We ran HSE06 on Bi<sub>2</sub>TeO<sub>6</sub> (space group Cmce, orthorhombic) and found that its calculated energy gap is 2.79 eV.
When Sn<sub>3</sub>TiS<sub>6</sub>Se<sub>2</sub> (space group C2, monoclinic) (+1.6% equibiaxial strain in (100), other strain components zero) is calculated with r²SCAN, the calculated energy gap is 0.56 eV.
When MnTaSe<sub>5</sub> (space group P2<sub>1</sub>/m, monoclinic) (+1.5% axial strain along [010] at fixed cross-section) is calculated with HSE12s (remark: not the ground state), the calculated energy gap is 0.00 eV.
We ran HSE06 on Ge<sub>3</sub>Sc<sub>2</sub>Se<sub>3</sub>Te<sub>3</sub> (space group R3m, rhombohedral) and found that its calculated energy gap is 0.00 eV.
When Ni<sub>3</sub>Pd<sub>3</sub>GeSi<sub>5</sub> (space group P4mm, tetragonal) ([110] axis strained uniaxially by -1.2%) is calculated with r2SCAN+rVV10, the calculated energy gap is 0.00 eV.
When V2MoPb (space group Ama2) is calculated with HSE06, the calculated energy gap is 0.00 eV.
We ran rev-vdW-DF2 on Ba3SrGe2O6 (space group P-3m1) (-2% biaxial strain in the (10-10) plane) and found that its calculated energy gap is 2.34 eV.
When orthorhombic SnTi<sub>3</sub> ((001) in-plane biaxial strain of -4.5%) is calculated with HSE06, the calculated energy gap is 0.00 eV.
When AlCu<sub>5</sub>AgRh (space group Pmm2, orthorhombic) ([010]–[001] shear strain: +2.25%) is calculated with r²SCAN, the calculated energy gap is 0.00 eV.
We ran DD-RSH-CAM on β-TaLi<sub>3</sub>O<sub>4</sub> ([001] axis strained uniaxially by +2%) and found that its calculated energy gap is 7.78 eV. As measured, unstrained TaLi3O4 (C2/c) has a smallest direct gap of 4.85 eV (diffuse reflectance).
We ran MS0 on ordered Cd<sub>0.75</sub>Zn<sub>0.25</sub>S<sub>0.5</sub>Te<sub>0.5</sub> (space group R3m, rhombohedral) and found that its calculated energy gap is 0.45 eV.
When ordered Ga<sub>0.5</sub>Al<sub>0.5</sub>N (space group Cm, monoclinic) (+1.5% equibiaxial strain in (100), other strain components zero) is calculated with HSE06@PBE, the calculated energy gap is 3.96 eV.
We ran r2SCAN+D3(BJ) on PICl<sub>6</sub> (space group P-42<sub>1</sub>m, tetragonal) (at 4 gigapascals) and found that its calculated energy gap is 2.75 eV.
When Ge<sub>2</sub>TeSe<sub>6</sub> (space group C2/m, monoclinic) (+1.6% equibiaxial strain in (010), other strain components zero) is calculated with LDA, the calculated energy gap is 0.00 eV.
We ran r2SCAN+rVV10 on KInBiH (space group P3m1) and found that its calculated energy gap is 0.37 eV.
We ran HISS+SOC on Zn<sub>2</sub>RbI<sub>5</sub> (space group C2, monoclinic) and found that its calculated energy gap is 4.15 eV.
When ordered Ir<sub>2</sub>Te<sub>1.25</sub>S<sub>1.75</sub> (space group P1, triclinic) ((001) in-plane biaxial strain of +2.4%) is calculated with PBE0-1/3, the calculated energy gap is 1.61 eV.
We ran rMGGAC on BiCdI (space group P2<sub>1</sub>/m, monoclinic) and found that its calculated energy gap is 0.97 eV.
We ran SG4 on Ni<sub>2</sub>Ge (space group P-62m, hexagonal) and found that its calculated energy gap is 0.00 eV.
When ordered In<sub>0.25</sub>Ga<sub>0.75</sub>P<sub>0.25</sub>Sb<sub>0.75</sub> (space group Pmm2, orthorhombic) is calculated with r²SCAN, the calculated energy gap is 0.00 eV.
We ran rVV10 on C<sub>4</sub>Cl<sub>3</sub>CoO<sub>4</sub>Si (space group R3, rhombohedral) (at 1.5 gigapascals) and found that its calculated energy gap is 3.41 eV.
When ordered PbHg<sub>2</sub>S<sub>0.5</sub>Se<sub>2.5</sub> (space group P3m1, trigonal) is calculated with LDA, the calculated energy gap is 0.00 eV.
When 6H-SiC (space group P63mc) (started as P63mc) is calculated with RS-DDH, the calculated energy gap is 3.04 eV. As measured, it has a band gap of 3.0 eV (6H, 300 K, indirect).
When Au<sub>2</sub>W (space group P6/mmm, hexagonal) is calculated with PBEsol, the calculated energy gap is 0.00 eV.